Calculated properties

r²SCAN+rVV10 run on Ag5Fe3In2S10 [Pm] finished: calculated electronic band gap = 0.88 eV
r²SCAN+U run on SrCa3MnO5 [R3m] finished: net magnetization = 0.00 μ_B/atom
r²SCAN+rVV10 run on K2NiS2 [Immm] finished: calculated electronic band gap = 0.96 eV
r2SCAN run on BaMn2SbP [I4mm] finished: formation energy per atom = -0.87 eV atom⁻¹
r2SCAN run on Si2O(BO3)2 [Cm] finished: V/N = 16.8 Å3/atom
r²SCAN+D4 run on I4O10 [P-1] finished: ρ = 4.65 g/cm3, energy relative to competing phases = 74 meV/atom; vs lab value: I4O10 (P21/c): density 4.98 g/cm³ (298 K)
r²SCAN+rVV10 run on KCuBr2Cl [I4/mcm] finished: ρ = 3.93 g/cm3, cohesion energy = 3.02 eV atom⁻¹, DOS at the Fermi level = 0.18 per eV per atom
r²SCAN+rVV10 run on Cs2SnF6 [P-3m1] finished: formation energy per atom = -3.07 eV atom⁻¹
r2SCAN run on LaIr2PtIn4 [P4/mmm] finished: formation energy per atom = -0.57 eV atom⁻¹
r²SCAN+U run on O3-CoO2 finished: V/N = 10.5 Å3/atom; vs lab value: CoO2 (Cm): volume 10.12 Å³/atom (diffraction)
r2SCAN run on Co4As3S5 [R3] finished: formation energy per atom = -0.44 eV atom⁻¹
r2SCAN run on MgRhF7 [Imma] finished: ΔE for F2 release = 1.38 eV per molecule, weight fraction released as F2 in the first step = 7.3 %
r²SCAN+U run on Y3Fe5O12 [C2] (remark: the magnetic order is undecided) finished: largest site-resolved magnetic moment = 3.90 μ_B, volume magnetization μ0M = 0.23 T, min(E_non-FM) − EFM = -168 meV per magnetic atom; vs lab value: Y3Fe5O12 (garnet, Ia-3d): ordered moment 3.75 μB (for Fe, octahedral (a) site, polarized neutron diffraction), saturation magnetisation 0.17 T (298 K, approximate)
PBE run on α-CeIr2Si2 finished: V/N = 17.0 Å3/atom; vs lab value: volume 17.00 Å³/atom (diffraction)
r2SCAN run on CoMnFe2O6 [R3] finished: ρ = 5.51 g/cm3, cohesion energy = 5.10 eV atom⁻¹, DOS at the Fermi level = 0.287 per eV per atom
PBE run on YHfSbO6 [P-31c] finished: net magnetization = 0.00 μ_B/atom